Calculated properties

Calculations on HfZrCN [P2/m] (started as P2/m (form 1)) with SCAN (remark: doubtful: it includes the strain energy of another functional's geometry) yield a formation energy from the elements of -1.6 eV per atom.
Calculations on ordered PdSi<sub>0.25</sub>Ge<sub>0.75</sub> [Pm] with DFT-PBE (remark: doubtful: it includes the strain energy of another functional's geometry) yield a formation energy from the elements of -0.5 eV per atom.
Calculations on CaCsF<sub>4</sub>Li [P4/mmm] with DFT-r2SCAN (remark: doubtful: it includes the strain energy of another functional's geometry) yield a formation energy from the elements of -3.2 eV per atom.
With revPBE, we obtain for HfMoO<sub>8</sub>Zr<sub>2</sub> [Pmm2] (remark: doubtful: it includes the strain energy of another functional's geometry) a formation energy from the elements of -2.8 eV per atom.
With SevenNet-l3i5 (machine-learned potential), we obtain for BiSb<sub>3</sub>Te<sub>6</sub> [R3m] (remark: doubtful: it includes the strain energy of another functional's geometry) a formation energy from the elements of -0.2 eV per atom.
Calculations on GaMnO<sub>5</sub>Ta [C2/c] with PBE+U yield a formation energy from the elements of -2.6 eV per atom.
Calculations on KLaO<sub>6</sub>Ti<sub>2</sub> [P4/mmm] with MACE-MPA-0+D3(BJ) (machine-learned potential) yield a formation energy from the elements of -3.3 eV per atom.
Calculations on rock-salt titanium carbide with AM05 yield a formation energy from the elements of -0.9 eV per atom. Measurements on TiC (Fm-3m) find a formation enthalpy of -0.959 eV/atom (NaCl type, 298 K).
With DFT-PBE, we obtain for ZrHfSi2 [Pmmm] a formation energy from the elements of -0.5 eV per atom.
Calculations on InNi<sub>3</sub> [I4/mmm] with SevenNet-l3i5 (machine-learned potential) yield a formation energy from the elements of -0.1 eV per atom. Measurements on InNi3 (P63/mmc) find a formation enthalpy of -46.93 kJ/mol (298.15 K, experimental value quoted from Schmid).
With DFT-PBEsol, we obtain for a sheet of ReSSe a formation energy from the elements of -0.3 eV per atom.
With LAK, we obtain for Ga<sub>4</sub>Ge<sub>3</sub> [C2/m] (remark: doubtful: it includes the strain energy of another functional's geometry) a formation energy from the elements of 0.3 eV per atom.
With DFT-PBEsol, we obtain for Au<sub>2</sub>FeNi [P4/mmm] (remark: not the ground state) a formation energy from the elements of 0.2 eV per atom.
Calculations on GST124 [R3m] with DFT (LDA) (remark: doubtful: it includes the strain energy of another functional's geometry) yield a formation energy from the elements of -0.1 eV per atom. Experiment gives GeSb2Te4 (layered tetradymite-like, R-3m) a formation enthalpy of -79.14 kJ/mol (298 K, silver-saturated, extrapolated from 455-505 K, EMF of galvanic cells).
Calculations on BaLaO<sub>6</sub>Sn<sub>2</sub> [R32] with DFT-PBE yield a formation energy from the elements of -2.2 eV per atom.
Calculations on LaAlO3 [I4/mcm] with AM05 yield a formation energy from the elements of -3.4 eV per atom. Experimentally, LaAlO3 (perovskite, R-3c) has a formation enthalpy of -1801.6 kJ/mol, or -3.7345 eV/atom (298 K).
Calculations on CLiNi<sub>3</sub> [Pm-3m] with DFT-PBE yield a formation energy from the elements of -0.1 eV per atom.
With DFT-PBEsol, we obtain for AlCuMn<sub>2</sub> [Pmmm] a formation energy from the elements of 0.0 eV per atom.
With PET-OMat-S (machine-learned potential), we obtain for AsCd<sub>2</sub>I [P3m1] a formation energy from the elements of -0.2 eV per atom.
With SevenNet-l3i5 (machine-learned potential), we obtain for HfO<sub>6</sub>SnSr<sub>2</sub> [P4/m] a formation energy from the elements of -2.8 eV per atom.
With DFT (LDA), we obtain for niobium pentoxide [P2/m] (remark: doubtful: it includes the strain energy of another functional's geometry) a formation energy from the elements of -3.0 eV per atom. As measured, Nb2O5 (P2/m) has a formation enthalpy of -2.812 eV/atom (high-temperature form, 298 K).
Calculations on SnSi3Ge4 [P-4m2] with SCAN (remark: doubtful: it includes the strain energy of another functional's geometry) yield a formation energy from the elements of 0.1 eV per atom.
Calculations on ordered Cd<sub>0.5</sub>Zn<sub>0.5</sub>O [Pmc2<sub>1</sub>] with DFT-PBEsol yield a formation energy from the elements of -1.2 eV per atom.
With PET-OMat-S (machine-learned potential), we obtain for Ag<sub>3</sub>Ni [Pnnm] a formation energy from the elements of 0.2 eV per atom.
Calculations on PbSi4 [I-4m2] with DFT (LDA) (remark: doubtful: it includes the strain energy of another functional's geometry) yield a formation energy from the elements of 0.3 eV per atom.
With SevenNet-0 (machine-learned potential), we obtain for B<sub>4</sub>Nb<sub>2</sub>ScV [P1] (P1-ordered, unlike-pair fraction 50%) a formation energy from the elements of -0.7 eV per atom.
Calculations on ordered Cs<sub>0.5</sub>K<sub>0.5</sub>SnCl<sub>3</sub> [P4/mmm] with PET-OMat-S (machine-learned potential) yield a formation energy from the elements of -1.6 eV per atom.
Calculations on ordered PbCl<sub>0.4</sub>Br<sub>1.6</sub> [P4/n] with DFT-PBE yield a formation energy from the elements of -1.1 eV per atom.
With PBE+U, we obtain for ScCoBO4 [Pmc21] a formation energy from the elements of -2.8 eV per atom.
With DFT-PBE, we obtain for LuYAl2O6 [Pmma] (Pmma order with 67% unlike pairs) a formation energy from the elements of -3.3 eV per atom.
With DFT-PBEsol, we obtain for Li2GeCrS6 [R3] a formation energy from the elements of -0.5 eV per atom.
Calculations on NiRuSi<sub>4</sub> [R-3m] with MACE-MPA-0 (machine-learned potential) yield a formation energy from the elements of -0.3 eV per atom.